Simulation summary

At the DFT-LDA level, scheelite-type KTcO4 shows a calculated band gap of 3.30 eV. According to DFT (PBE), Ta2Si2CGe3 (Cmm2) has a calculated band gap of 0.00 eV. According to HSE06@PBE, Ag6GeWS8 (Pm) has a calculated band gap of 1.76 eV. According to LAK, rhombohedral HfTa2NbC4 (R3m) (on the lattice of HfTa2VC4) has a calculated band gap of 0.00 eV. At the DFT (PBE) level, monoclinic Ni3Cd3Te4 (Pm) (-0.8% biaxial strain in the (010) plane) shows a calculated band gap of 0.00 eV. At the DFT-LDA level, orthorhombic Mo2IrCu (Pmm2) shows a calculated band gap of 0.00 eV. At the PBE+D3(BJ) level, cubic GaSb (Pa-3) shows a calculated band gap of 0.00 eV. In experiments on GaSb (F-43m), the band gap is 0.68 eV (300 K). At the HSE06@PBE level, SiGe (R-3m) (+2% uniaxial strain along [11-20]) shows a calculated band gap of 0.75 eV. When Si0.5Ge0.5 (alloy, amorphous) is measured, the optical gap is 1.45 eV (film, hydrogenated a-Si,Ge:H, about 50 at.% Ge, glow discharge, Tauc plot). At the r2SCAN meta-GGA level, GaBC (P-6m2) shows a calculated band gap of 0.00 eV. According to r2SCAN meta-GGA, PtCuAsS2 (Cmc21) (+1.2% uniaxial strain along [010]) has a calculated band gap of 0.00 eV. At the rSCAN level, Ru (at 8 GPa) shows a calculated band gap of 0.00 eV. Experiment gives Ru (P63/mmc) at ambient pressure a band gap of 0 eV (a metal, no gap). According to HSE06@PBE, TaNbO5 (P2/m) (+1.12% shear strain between [010] and [100]) (remark: doubtful: the cells may differ in a second way, such as a distortion that only some of them made, so their differences needn't come from the stated change) has a calculated band gap of 3.70 eV. At the r2SCAN meta-GGA level, rock salt KI (-1% uniaxial strain along [110]) shows a calculated band gap of 4.61 eV. Measurements on unstrained KI (Fm-3m) find a band gap of 6.17 eV. According to TPSS, VF2 (P42/mnm) (+0.5% biaxial strain in the (001) plane) has a calculated band gap of 0.93 eV. According to GLLB-SC, monoclinic ZrSi2O6 (C2) (+2% uniaxial strain along [100], other dimensions held) has a calculated band gap of 8.74 eV. According to mBJ, rhombohedral ZnGeN2 (R3m) (at 5 GPa) (remark: doubtful: the gap is so narrow that the bands may be crossed or inverted) has a calculated band gap of 0.13 eV. Experiment gives ZnGeN2 (Pna21) at ambient pressure a band gap of 3.2 eV.